First-principles data

At the Boltzmann equation in r2SCAN+rVV10 level, Cu3VSe4 [P-43m] shows a ratio of coherence conductivity κc to total lattice thermal conductivity κL at 300 K (BTE with the r2SCAN functional) of 0.89 %, a r2SCAN Boltzmann-transport lattice thermal conductivity anisotropy (highest/lowest direction) at 300 K of 1.00, a smallest principal value of the lattice thermal conductivity tensor at 300 K from r²SCAN with van der Waals interactions of 7.80 W m⁻¹ K⁻¹, an average frequency-normalised phonon linewidth at 300 K (Boltzmann transport, r2SCAN) of 1.25 % and a direction-averaged lattice contribution to the thermal conductivity at 300 K from Boltzmann transport theory at the r2SCAN level of 7.80 W m⁻¹ K⁻¹. In experiments on it, the thermal conductivity is 7.07 W/(m K) (polycrystal, 99% dense, 323 K, less the electrons' part, laser flash with Dulong-Petit heat capacity).

At the r²SCAN level, Mn6RuRh [P4/mmm] shows an atomic volume of 14.0 Å³/atom.

According to r²SCAN, a (105) slab of paraelectric SrBi2Nb2O9 has a VBM depth below vacuum of 6.56 eV.

According to r²SCAN, LiScSi2 [Cmcm] has a r2SCAN electron-phonon resistivity at 300 K in the lowest-resistivity direction, including any SOC correction of 19.73 μΩ cm.

According to r2SCAN+rVV10, Ca3In4Sn [Cmcm] has a computed energy band gap of 0.00 eV.

According to r²SCAN, a (310) slab of gamma′-Fe4N [Pm-3m] has a work function φ of 4.08 eV.

According to r2SCAN+rVV10, Mg3SeS2 [Cc] has a magnetic moment of 0.00 μB/atom.

At the r²SCAN level, In6TeO12 [R-3] shows a crystal density of 7.17 g/cm3, a formation energy ΔEcp relative to the most competing phases of 5 meV per atom and an energy of cohesion of 4.38 eV atom⁻¹.

At the phonons alone in r2SCAN, at 300 K level, YAlC [Cmcm] shows an electron mean free path λ at 300 K (r2SCAN, with any SOC correction) of 20.3 nm and a ρph(300 K) from r2SCAN with any SOC correction of 22.11 μΩ cm.

According to Boltzmann equation in r2SCAN+U, with O's mass set to 4, Ni2GeO4 [Fd-3m] (temperature: 300, grain: 50, mass of: O, mass: 4.0) has a mean relative phonon linewidth at 300 K (BTE, r2SCAN+U, one element's mass changed) of 0.45 %, a κC/(κP + κC) at T = 300 K (phonon BTE, r2SCAN+U, mass substitution on one element) of 0.71 %, a τ_4ph⁻¹/τ_tot⁻¹ of heat-carrying modes (300 K, BTE, r²SCAN+U, modified mass for one element) of 3.5 % and a Λ50 at 300 K (phonon BTE, r2SCAN+U, mass of one element changed) of 222.8 nm.

According to HSE, TiSn2O6 [P42/mnm] has an ion-clamped dielectric constant of 4.49, a lowest zone-center optical phonon frequency of 113 1/cm and a highest Γ-point phonon frequency including LO–TO splitting of 789 1/cm.

According to r2SCAN+rVV10, BiSc3Te2 [R-3m] has a crystal density of 6.40 g/cm3, a formation energy ΔEcp relative to the most competing phases of 4 meV per atom, an energy of cohesion of 4.57 eV atom⁻¹ and a N(EF) of 0.45 per eV per atom.

According to r²SCAN, Y2Cu2Sn [Cmmm] has a compression modulus of 79 GPa.

At the r2SCAN+rVV10 level, Nd(OH)2F [P21/m] shows a shear modulus of 31 GPa and a Young's modulus E of 82 GPa.

According to r²SCAN, La2RhCu [P21/m] has an atomic volume of 24.4 Å³/atom.

According to r2SCAN+rVV10, CdAsP [Pna21] has a crystal density of 4.86 g/cm3, a formation energy ΔEcp relative to the most competing phases of 33 meV per atom and an energy of cohesion of 2.77 eV atom⁻¹.